First-principles data

In experiments on Mg2Si (Fm-3m), the bulk modulus is 55 GPa (Voigt average from measured stiffnesses). Mg2Si in Fm-3m was studied in SevenNet-0 (machine-learned potential), where its bulk modulus equals 54 GPa.

Si₃C₂Ge in Cm, No. 8 was studied in PET-MAD-S 1.6 (machine-learned potential), where its bulk modulus equals 154 GPa.

Measurements on SiC (F-43m) find a bulk modulus of 221 GPa (zinc-blende (B3, 3C), powder, 300 K, in situ synchrotron XRD). 3C-SiC in F-43m, No. 216 was studied in PET-MAD-S 1.6+D3(BJ) (machine-learned potential), where its bulk modulus equals 208 GPa.

Within PET-OMat-S (machine-learned potential), Mn2FePtNi4 in Pmm2 is found to have a bulk modulus of 132 GPa.

ZnPbPAs in P3m1, No. 156 was studied in DFT-LDA, where its bulk modulus equals 62 GPa.

Measurements on GaP (F-43m) find a bulk modulus of 88.7 GPa. wurtzite GaP in P6₃mc, No. 186 was studied in DFT-LDA, where its bulk modulus equals 90 GPa.

W₂S₃Te in Pmn2₁, No. 31 was studied in PBE+D3(BJ), where its bulk modulus equals 59 GPa.

YInB₂N₄ in P2/m, No. 10 was studied in PET-MAD-S 1.6 (machine-learned potential), where its bulk modulus equals 124 GPa.

Within PET-OMat-S+D3(BJ) (machine-learned potential), half-Heusler LuNiBi is found to have a bulk modulus of 91 GPa.

HfWO₅ in Pmn2₁, No. 31 was studied in MACE-MPA-0 (machine-learned potential), where its bulk modulus equals 173 GPa.

Within GGA-PBEsol, InScN₂ in P4/mmm, No. 123 is found to have a bulk modulus of 194 GPa.

In experiments on GaAs (zincblende, F-43m), the bulk modulus is 75.4 GPa. Within PET-OMat-S (machine-learned potential), wurtzite GaAs in P63mc is found to have a bulk modulus of 58 GPa.

Within GGA-PBEsol, Sr2HfPbO6 in P4/mmm is found to have a bulk modulus of 150 GPa.

Experiment gives CoFe (Pm-3m) a bulk modulus of 188 GPa (300 K). Within GGA-PBEsol, CsCl-type CoFe is found to have a bulk modulus of 215 GPa.

Within PBE+D3, Al₃InSb₂As₂ in Pmm2, No. 25 is found to have a bulk modulus of 56 GPa.

In experiments on MgSiO3 (perovskite, Pnma), the bulk modulus is 245 GPa (single crystal, 295 K, aggregate value from single-crystal moduli, Brillouin scattering). LiNbO3-type MgSiO₃ was studied in MACE-MPA-0 (machine-learned potential), where its bulk modulus equals 216 GPa.

MgAg2Al in Fm-3m was studied in vdW-DF-C09, where its bulk modulus equals 92 GPa.

BiSbS₃ in R3m, No. 160 was studied in r²SCAN+D3(BJ), where its bulk modulus equals 37 GPa.

Cd₅ZnS₂Se₄ in P3m1, No. 156 was studied in Stillinger-Weber (force field), where its bulk modulus equals 58 GPa.

In the lab, TiN (Fm-3m) shows a bulk modulus of 318 GPa (rock-salt). osbornite (TiN) was studied in GGA-PBE, where its bulk modulus equals 280 GPa.

CuInPI in I2₁2₁2₁, No. 24 was studied in PET-OMat-S (machine-learned potential), where its bulk modulus equals 37 GPa.

BaAl2HfO6 in P4/mmm was studied in MACE-MPA-0 (machine-learned potential), where its bulk modulus equals 180 GPa.

Experiment gives GaSb (F-43m) a bulk modulus of 57 GPa. Within r2SCAN meta-GGA, zinc-blende GaSb in F-43m is found to have a bulk modulus of 54 GPa.

Within PET-MAD-S 1.6 (machine-learned potential), HfTi₄CN₄ in Imm2, No. 44 is found to have a bulk modulus of 246 GPa.

ZrNbN₂ in P-3m1, No. 164 was studied in PET-MAD-S 1.6 (machine-learned potential), where its bulk modulus equals 228 GPa.

In₂Ga₃AlP₆ in Cm, No. 8 was studied in PET-OMAD-S (machine-learned potential), where its bulk modulus equals 73 GPa.

KAlZr₂O₆ in Amm2, No. 38 was studied in SevenNet-0 (machine-learned potential), where its bulk modulus equals 61 GPa.

Within PET-OMat-S (machine-learned potential), FeCoB2 in P21/m is found to have a bulk modulus of 280 GPa.

Within GGA-PBEsol, KRbH2 in P4/mmm is found to have a bulk modulus of 16 GPa.

Na₃CaBiSe₄ in P-43m, No. 215 was studied in SevenNet-l3i5 (machine-learned potential), where its bulk modulus equals 27 GPa.

Within MACE-MPA-0 (machine-learned potential), Mg₅ZnS₆ in Cmmm, No. 65 is found to have a bulk modulus of 72 GPa.

Within PET-MAD-S 1.6 (machine-learned potential), In2AlNSb2 in C2/m is found to have a bulk modulus of 41 GPa.